Simulation summary

Cs2UO2Cl4 in #12, (010) plane strained biaxially by +1.5% by r2SCAN → static relative permittivity 6.4
tetragonal SrZrO3 in #140 by PBEsol → static relative permittivity 50.0; vs experiment: SrZrO3 (Pnma): static permittivity 30 (ceramic, at 7 GHz)
scheelite-type CaMoO4 in #88, (001) plane strained biaxially by +1% by PBEsol → static relative permittivity 12.1; vs experiment: unstrained CaMoO4 (scheelite, tetragonal, I41/a): static permittivity 10.79 (ceramic, microwave dielectric measurement)
Cs2KRbSe6 in #8 by PBEsol (remark: doubtful) → static relative permittivity 9.8
RbHgTlCl6 in #149 by PBEsol → static relative permittivity 9.2
ZrNiSn half-Heusler by PBEsol (remark: doubtful) → static relative permittivity 26.7
HfZrO2Se2 in #25, 10 GPa by PBEsol (remark: doubtful) → static relative permittivity 35.5
Li3AcAs2 in #164 by PBEsol (remark: doubtful) → static relative permittivity 30.6
Na4UO5 in #87 by r2SCAN → static relative permittivity 10.7
Rb2CaMgSb2 in P-4m2 by PBEsol (remark: doubtful) → static relative permittivity 11.9
Cs4Au2PSb in #38 by PBEsol (remark: doubtful) → static relative permittivity 14.3
Y2ScAlO6 in #148, +1.6% [0001] uniaxial strain by PBEsol → static relative permittivity 24.0
SnSi3O8 in #5, (001) plane strained biaxially by +3% by PBEsol (remark: doubtful: the cell's symmetry or starting geometry may have kept it from a lower structure) → static relative permittivity 4.7
Al2Se3S2 in #8 by PBEsol → static relative permittivity 18.5
RbGeBi in P63mc by PBEsol (remark: doubtful) → static relative permittivity 22.3
NbIrPb in #216 by PBEsol (remark: doubtful) → static relative permittivity 34.5